BaB3C2N (C2); DFT-HSE06; calculated E_g^dir: 0.96 eV
InAsSe3 (Fdd2); r2SCAN+rVV10; calculated E_g^dir: 1.25 eV
CuMn2O4 (P2_1/c); r2SCAN+U; calculated E_g^dir: 0.80 eV
MgMoN2 (R3m); DFT-HSE06; calculated E_g^dir: 2.51 eV
TiGeO4 (P2/c); DFT-r2SCAN; calculated E_g^dir: 3.00 eV
LiAlO2 (I-42d); DFT-HSE06; calculated E_g^dir: 7.18 eV
AgF2 (Cmce); DFT-HSE06; calculated E_g^dir: 2.74 eV [experiment: AgF2 (alpha-AgF2, Pbca): band gap 2.2 eV (ceramic, spectroscopic ellipsometry)]
BiAuHfTe4 (P2/m); r2SCAN+rVV10; calculated E_g^dir: 0.62 eV
Zn2SnO3(CO3) (P-1); r2SCAN+rVV10; calculated E_g^dir: 1.83 eV
NdNiSb (F-43m); DFT-HSE06 (remark: 4f levels left out); calculated E_g^dir: 1.55 eV; calculated electronic band gap E_g with SOC included: 0.51 eV
Fe4As2O9 (P321); r2SCAN+U+rVV10; calculated E_g^dir: 2.06 eV
BrF (P2_12_12_1); DFT-HSE06; calculated E_g^dir: 3.44 eV